Computed values

When WNb (Pm-3m, #221) is calculated with PBE, the average volume per atom is 16.9 Å^3/atom.
We ran PET-OMat-S+D3(BJ) (machine-learned potential) on Cd2SeTe (R3m) (+3% biaxial strain in the (0001) plane) and found that its average volume per atom is 32.7 Å^3/atom.
We ran r²SCAN on ZrRuP (Pnma) (+1% uniaxial strain along [001]) and found that its average volume per atom is 15.3 Å^3/atom.
We ran PET-OMat-S (machine-learned potential) on MnNi2Sb (P4/mmm, #123) (P4/mmm chemical order, 33% hetero-pairs) and found that its average volume per atom is 14.4 Å^3/atom. In experiments on MnNi2Sb (Fm-3m), the volume is 13.50 Å³/atom (diffraction).
We ran r2SCAN+rVV10 on BiBr3 (P21/c) and found that its average volume per atom is 35.3 Å^3/atom. In experiments on BiBr3 (P21/c), the volume is 33.01 Å³/atom (diffraction).
We ran PBE on C40 chromium disilicide (-0.75% isotropic strain within the (0001) plane) and found that its average volume per atom is 11.8 Å^3/atom. Experimentally, unstrained CrSi2 (P6422) has a volume of 12.02 Å³/atom (diffraction).
When Sr2ScTaO6 (R-3) is calculated with SevenNet-l3i5 (machine-learned potential), the average volume per atom is 13.5 Å^3/atom.
We ran PBE on tantalum(IV) oxide (TaO2) (I4_1/amd, #141) and found that its average volume per atom is 12.0 Å^3/atom. In the lab, TaO2 (I41/a) shows a volume of 11.31 Å³/atom (diffraction).